Computed values

MACE-MPA-0 (machine-learned potential) gives MgZn2-type Be2Cr (-1.6% biaxial strain parallel to (10-10)) a cell volume per atom of 9 Å^3/atom.
LAK predicts that Cd4CI4 (I4/mmm) (remark: doubtful: it includes the strain energy of another functional's geometry) has a ΔE_f of 0.0 eV per atom.
PBE predicts that an isolated sheet of MnNiP2S6 (-2% uniaxial strain along the shortest lattice vector) has an E_vac − E_CBM of 5.1 eV.
SevenNet-l3i5 (machine-learned potential) gives InGaO3 (indium gallium oxide) (I4/mcm) (at 3 GPa) a cell volume per atom of 11 Å^3/atom. In experiments on InGaO3 (P63/mmc) at ambient pressure, the volume is 11.42 Å³/atom (diffraction).
PET-MAD-S 1.6+D3(BJ) (machine-learned potential) predicts that GaAlAsSb (R3m) (+2% biaxial strain parallel to (0001)) (remark: without LO-TO splitting) has a highest-frequency Γ mode without LO–TO splitting of 333 cm-1.
EAM (force field) predicts that intermetallic NiCu2Al (Cmmm) (remark: doubtful: it relaxed to a cell whose proportions differ from the given one's by over 8%) has a cell volume per atom of 13 Å^3/atom.
PBEsol gives C49 titanium disilicide (-0.75% biaxial strain parallel to (001)) a cell volume per atom of 14 Å^3/atom. In the lab, unstrained TiSi2 (Fddd) shows a volume of 14.14 Å³/atom (diffraction).
PBE gives WP (I41md) a cell volume per atom of 15 Å^3/atom. Measurements on WP (Pnma) find a volume of 14.39 Å³/atom (diffraction).
SevenNet-l3i5 (machine-learned potential) predicts that InGa4Sb5 (Cm) has a ΔE_f of -0.1 eV per atom.
r²SCAN predicts that SnSi11 (tin silicide) (C222) (at 3 GPa) (remark: doubtful) has a lattice parameter c of 20.84 angstrom and a shortest bond length from Sn to its first coordination sphere of 2.677 angstrom.
LDA predicts that zinc-blende tantalum nitride (F-43m) (remark: doubtful; without LO-TO splitting) has a highest-frequency Γ mode without LO–TO splitting of 446 cm-1.
PET-OMat-S (machine-learned potential) gives Ga2PAs (Pmn21) a ΔE_f of -0.4 eV per atom.
PBEsol predicts that defect chalcopyrite HgGa2Se4 (I-4) (-0.75% uniaxial strain along [001]) has an electron effective mass m* of 0.10 m₀.
PBE predicts that VTiC2 (vanadium titanium carbide) (P-6m2) has a DOS near E_F (about ±0.2 eV) of 0.479 states/eV per atom and an average Fermi velocity of 4.243 10⁵ m/s.
PBEsol gives cubic gallium phosphide (+2% (110) biaxial strain, out-of-plane dimension fixed) an electron effective mass m* of 0.19 m₀. In the lab, unstrained GaP (zincblende, F-43m) shows an electron mass of 0.35 m_e (X minimum).
PBEsol predicts that In4Ga3AlN8 (indium gallium aluminum nitride) (P-4) has an orientationally averaged effective hole mass (harmonic average) of 0.203 m₀.
revTPSS gives Mn3Fe3Sn2 (P-6m2) a computed band-gap energy of 0.0 eV.
PET-MAD-S 1.6 (machine-learned potential) gives CdZnCl4 (I-4) (-1.5% biaxial strain in the (100) plane, other dimensions held) a strain energy per atom of 0.892 meV per atom and an avg. in-plane stress (+ = tension) of -0.359 GPa.
AM05 gives a sheet of C (+1.6% biaxial strain in its plane) a lowest q = 0 optical phonon frequency ν_opt (minus sign if imaginary) of 819.1 cm-1.
GFN1-xTB (tight binding) predicts that corundum-type titanium(III) oxide has a cell volume per atom of 9 Å^3/atom. In experiments on Ti2O3 (R-3c), the volume is 10.53 Å³/atom (diffraction).
PBEsol gives NaLiNb2O6 (sodium lithium niobium oxide) (R3) (at 12 GPa) a computed band-gap energy of 3.3 eV.
r²SCAN predicts that Mn4Sb2Sn2O13 (P1) has a largest atomic spin magnetic moment of 4.530 Bohr magnetons.
PBE gives intermetallic Ni3AgCu2Sn2 (Pmm2) (+3.6% biaxial strain parallel to (001)) a DOS near E_F (about ±0.2 eV) of 0.594 states/eV per atom, a strain energy per atom of 16.53 meV per atom and an avg. in-plane stress (+ = tension) of 4.909 GPa.
PBEsol predicts that an isolated sheet of tin selenide (SnSe) has a lowest q = 0 optical phonon frequency ν_opt (minus sign if imaginary) of 21.54 cm-1.
PBE gives Mg4SiGe (P4/mmm) a bulk modulus K of 53 GPa.
PBE gives ZrNbO4 (zirconium niobium oxide) (P21/m) (remark: doubtful: it includes the strain energy of another functional's geometry) a ΔE_f of -2.9 eV per atom.
PBEsol gives La2CoCuSb4 (lanthanum cobalt copper antimonide) (P-4m2) (+1.5% (001) biaxial strain, out-of-plane dimension fixed) a DOS near E_F (about ±0.2 eV) of 0.705 states/eV per atom, a degree of spin polarisation around E_F of -29.29 %, a strain energy per atom of 6.010 meV per atom and an avg. in-plane stress (+ = tension) of 2.632 GPa.
WC predicts that Zr2Ti2CN3 (R-3m) has a DOS near E_F (about ±0.2 eV) of 0.341 states/eV per atom.
PBE predicts that intermetallic PtMn2 (Immm) (fixed PtNi2 cell) has a computed band-gap energy of 0.0 eV.
LDA predicts that ZrTi4N5 (zirconium titanium nitride) (C2/m) (under uniaxial strain of -3% in the [010] direction) has a DOS near E_F (about ±0.2 eV) of 0.386 states/eV per atom.
PET-OMat-S (machine-learned potential) predicts that CoPtCu (I4mm) has a lowest q = 0 optical phonon frequency ν_opt (minus sign if imaginary) of 132.3 cm-1.
PBE gives hcp copper (P63/mmc) (+0.8% biaxial strain parallel to (0001)) a cell volume per atom of 12 Å^3/atom. When unstrained Cu (Fm-3m) is measured, the volume is 11.81 Å³/atom (diffraction).